{"compound": "cubic IrTa₇", "space_group": "Pm-3", "method": "MS-PBEl", "N(E) within ~0.4 eV of EF [states/eV per atom]": 0.858}
{"compound": "cubic Al₈Cu₃Ru", "space_group": "Pm-3m", "method": "DFT-r2SCAN", "unit-cell edge length a [Å]": 5.775}
{"compound": "orthorhombic Sn₃Ga₁₂Sb₆TeS₂", "space_group": "Fmm2", "method": "MACE-MPA-0+D3(BJ) (machine-learned potential)", "transverse elastic wave velocity in the polycrystal [km/s]": 1.907, "Debye characteristic temperature from elastic data [K]": 211.1}
{"compound": "orthorhombic Cu₃AsS₄", "system": "platinum on the arsenic site, 1 in 4", "method": "DFT-r2SCAN", "substitution energy [eV]": 0.5}
{"compound": "rhombohedral Al₃In₅As₄Sb₄", "space_group": "R3m", "method": "DFT-r2SCAN", "unit-cell edge length a [Å]": 4.373, "c-axis lattice parameter [Å]": 85.74}
{"compound": "wurtz-kesterite SnZnLi₂Se₄", "method": "HISS", "theoretical widest DOS gap near the Fermi level EF [eV]": 3.099, "theoretical gap between the highest occupied and lowest unoccupied levels [eV]": 3.099, "experiment": "band gap = 2.0 eV (powder, diffuse reflectance)"}
{"compound": "WPt2Ni", "space_group": "I4/mmm", "system": "(100) surface, 3.8 Å film", "method": "DFT-r2SCAN", "average nearest-neighbor distance [Å]": 2.522, "film thickness t from the outermost nuclear positions [Å]": 2.123, "closest atom–atom distance [Å]": 2.452}
{"compound": "B2 HgCa", "system": "(110) surface plane, 7.9 Å film", "method": "CHGNet 0.3.0 (machine-learned potential)", "specific surface energy [J m-2]": 0.3}
{"compound": "KSb2Se4", "space_group": "P-1", "system": "neutral Se-on-Sb antisite (3-fold site), 28-atom cell", "method": "DFT (LDA)", "theoretical widest DOS gap near the Fermi level EF [eV]": 0.309, "theoretical gap between the highest occupied and lowest unoccupied levels [eV]": 0.000}
{"compound": "cubic Ti₃MgC", "space_group": "Pm-3m", "system": "lead on the magnesium site, 1 in 7", "method": "DFT (LDA)", "remark": "doubtful: it includes the strain energy of another functional's geometry", "substitution energy [eV]": -1.4}
{"compound": "monoclinic Zn₃CdMgTe₅", "space_group": "Cm", "system": "(010) surface plane, 4.4 Å film", "method": "DFT-HSE06", "E_vac − E_VBM [eV]": 6.0}
{"compound": "hexagonal Al₂Pt₃Sc", "space_group": "P6₃/mmc", "method": "r²SCAN+SOC", "remark": "doubtful: it includes the strain energy of another functional's geometry", "formation energy [eV/atom]": -1.2}